Calculated properties

[LAK] CoCu3 (R-3m), -4.5% biaxial strain in the (11-20) plane: density of states within about 0.2 eV of the Fermi energy = 0.446 states/eV per atom, ⟨vF⟩ = 5.610 10⁵ m/s, spin polarization near EF = -42.45 %, highest spin magnetic moment among all atomic sites = 1.944 Bohr magnetons
[GFN1-xTB (tight binding)] SiGe (Pm), -2% uniaxial strain along [001]: minimum optical phonon frequency ω_min at the Γ point (imaginary modes negative) = 54.58 1/cm
[AM05] SiHfO4 (#65): V/N = 10 Å³ per atom; vs experiment: SiHfO4 (I41/amd): volume 10.73 Å³/atom (diffraction)
[PBE] ferroelectric lithium tantalate, +3.6% biaxial strain in (0001), no Poisson relaxation: average electron effective mass = 1.04 m₀
[PBE] W4GeSi7 (#6), +1.6% biaxial strain in (001), no Poisson relaxation: density of states within about 0.4 eV of the Fermi energy = 0.170 states/eV per atom, E(ε) − E(0) = 11.58 meV per atom, mean in-plane stress σ∥ (positive = tensile) = 8.134 GPa
[r2SCAN+rVV10] indium(III) nitride: GH = 55.61 GPa, E_Hill = 147.6 GPa, elastic stiffness c11 = 223.8 GPa, elastic stiffness c12 = 113.3 GPa, elastic stiffness c13 = 94.28 GPa, elastic stiffness c33 = 230.4 GPa; vs experiment: C12 104 GPa (wurtzite, 300 K); InN (P63mc): C11 225 GPa (film, grazing-incidence inelastic x-ray scattering), C13 108 GPa (film, grazing-incidence inelastic x-ray scattering), C33 265 GPa (film, grazing-incidence inelastic x-ray scattering)
[GW (G0W0@PBE)] SnSiO4 (#216): calculated bandgap = 5.8 eV
[PBEsol] GeSi5N8 (#6), under uniaxial strain of +1.5% in the [010] direction: calculated smallest direct gap = 3.874 eV